{"compound": "α-lanthanum", "method": "PBE", "volume [Å³ per atom]": 37.1, "measured": "volume = 37.42 Å³/atom (diffraction)"}
{"compound": "4H-silicon carbide", "method": "r2SCAN", "volume [Å³ per atom]": 10.3, "measured": "SiC (R3m): volume = 10.36 Å³/atom (diffraction)"}
{"compound": "trigonal La5I", "space_group": "P-3m1", "method": "r2SCAN", "volume [Å³ per atom]": 38.0}
{"compound": "Ba2Pa2O7", "space_group": "Fd-3m", "method": "r2SCAN", "volume [Å³ per atom]": 17.8}
{"compound": "monoclinic Na3ZnB5O10", "space_group": "P21/c", "method": "r2SCAN", "volume [Å³ per atom]": 11.2}
{"compound": "CaNi4Ge2", "space_group": "P42/mnm", "method": "r2SCAN", "volume [Å³ per atom]": 13.9}
{"compound": "Li5O2(OH)", "space_group": "P21", "method": "r2SCAN", "volume [Å³ per atom]": 7.9}
{"compound": "KAlF4", "space_group": "P4/mbm", "method": "r2SCAN", "volume [Å³ per atom]": 13.0, "measured": "volume = 13.06 Å³/atom (diffraction)"}
{"compound": "LiPt7", "space_group": "Fm-3m", "method": "PBE", "volume [Å³ per atom]": 15.1, "measured": "volume = 14.41 Å³/atom (diffraction)"}
{"compound": "LaTi2Rh2", "space_group": "P4/nmm", "method": "r2SCAN", "volume [Å³ per atom]": 19.3}
{"compound": "monoclinic NaCaScBr6", "space_group": "Cc", "method": "r2SCAN+rVV10", "volume [Å³ per atom]": 30.3}
{"compound": "tetragonal SmPaO4", "space_group": "P4/mmm", "method": "r2SCAN", "volume [Å³ per atom]": 13.3}
{"compound": "orthorhombic PbZrSi2O8", "space_group": "Pmma", "method": "r2SCAN+rVV10", "volume [Å³ per atom]": 11.2}
{"compound": "GdYCu4", "space_group": "Imm2", "method": "r2SCAN", "volume [Å³ per atom]": 17.8}
{"compound": "orthorhombic LaRh", "space_group": "Cmcm", "method": "PBEsol", "volume [Å³ per atom]": 22.6}
{"compound": "HoNi2Si2", "space_group": "I4/mmm", "method": "r2SCAN", "volume [Å³ per atom]": 14.6, "measured": "volume = 14.77 Å³/atom (diffraction)"}
{"compound": "tetragonal Mn3Ni4Sb3", "space_group": "I-4m2", "method": "r2SCAN", "volume [Å³ per atom]": 15.8}
{"compound": "monoclinic WOSe3", "space_group": "P2/c", "method": "r2SCAN+rVV10", "volume [Å³ per atom]": 22.6}
{"compound": "tetragonal ZrCuGe2", "space_group": "P4/nmm", "method": "r2SCAN", "volume [Å³ per atom]": 16.5}
{"compound": "Ba2Pd3Tl", "space_group": "R-3m", "method": "r2SCAN", "volume [Å³ per atom]": 23.9}
{"compound": "orthorhombic BaGd3Pt4", "space_group": "Pmmn", "method": "BEEF-vdW", "volume [Å³ per atom]": 25.4}
{"compound": "TlPbLaF6", "space_group": "P-6", "method": "r2SCAN", "volume [Å³ per atom]": 16.3}
{"compound": "rhombohedral Y2Rh3Ge", "space_group": "R-3m", "method": "r2SCAN", "volume [Å³ per atom]": 17.7}
{"compound": "NaCl-type lanthanum arsenide", "method": "PBE", "volume [Å³ per atom]": 29.7, "measured": "volume = 29.09 Å³/atom (diffraction)"}